DFT results

formula	space group	system	method	remark	result	experimental value
K3HCl2	#164	-	r2SCAN+rVV10	-	theoretical direct gap Eg,dir 4.720 eV	-
Cs3H2F	#164	-	PBEsol	-	theoretical direct gap Eg,dir 2.753 eV	-
BaMgSe2	Cmcm	-	HSE03	-	theoretical direct gap Eg,dir 2.860 eV	-
CdTa2O6	#44	-	DD-RSH-CAM	-	theoretical direct gap Eg,dir 5.227 eV	-
L21 NbFe2Al	-	+1% biaxial strain in the (110) plane	LC-ωPBE	-	theoretical direct gap Eg,dir 5.551 eV; strain energy 4.163 meV atom⁻¹; mean in-plane stress (negative in compression) 6.009 GPa	-
BeHg3Te4	#121	-	HSE06	-	theoretical direct gap Eg,dir 0.814 eV	-
ordered Cd0.25Zn0.75O	#115	on the lattice of MgZn3O4	PBE0	-	theoretical direct gap Eg,dir 2.586 eV	Cd0.25Zn0.75O (alloy, P63mc): band gap = 2.46 eV (film, near-band-edge luminescence)
LaGaSe2	#4	+2% biaxial strain in the (001) plane	LDA	-	theoretical direct gap Eg,dir 0.743 eV	-
Ag2SiSe3	P21/c	on the lattice of Ag2SiS3	HSEsol+SOC	-	theoretical direct gap Eg,dir 1.814 eV	-
Ga4Al3NAs6	R3m	on the lattice of Ga4Al3NP6	optB88-vdW	doubtful: the gap is so narrow that the bands may be crossed or inverted	theoretical direct gap Eg,dir 0.105 eV	-
KIrTe2	#164	-	HSE06	-	theoretical direct gap Eg,dir 1.892 eV	-
rocksalt CdS	-	+1% biaxial strain in the (001) plane	HSE06	-	theoretical direct gap Eg,dir 2.466 eV	unstrained CdS (P63mc): band gap = 2.5 eV (298 K)